Calculated properties

Crystal	Space group	System	lab value	Theory	Result
monoclinic nitrogen dioxide	-	at 2 GPa	-	r2SCAN+D3(BJ)	calculated energy gap 2.84 eV
CsVS2	C2/c	-3% uniaxial strain along [010]	-	DFT-PBEsol	mean atomic volume 28.4 Å3/atom
beta-lutetium pyrosilicate	-	at 4 GPa	Lu2Si2O7 (C2/m) at ambient pressure: volume = 12.51 Å³/atom (293 K, diffraction)	PET-OMat-S (machine-learned potential)	mean atomic volume 12.4 Å3/atom
L12 Ni3Mn	Pm-3m	on the lattice of Ni3Pd	unstrained Ni3Mn (Pm-3m): ordered moment = 3.2 μB (for Mn, ordered alloy)	MGGAC	density of states within about 0.2 eV of the Fermi energy 0.462 states/eV per atom; spin polarization ratio near the Fermi energy -37.51 %; largest single-site spin moment (m_max) 3.761 Bohr magnetons
Mn2RuC6As6	P-31m	-	-	DFT-HSE06	magnetic moment per atom 0.67 μ_B/atom
Li2CrOCl5	Cm	-	-	DFT-r2SCAN	magnetic moment per atom 0.11 μ_B/atom
Ta2C	Fd-3m	-	-	DFT-r2SCAN	density of states within about 0.4 eV of the Fermi energy 0.649 states/eV per atom
Mg2AlGeP	P21/m	-	-	DFT-HSE06	density of states within about 0.2 eV of the Fermi energy 0.090 states/eV per atom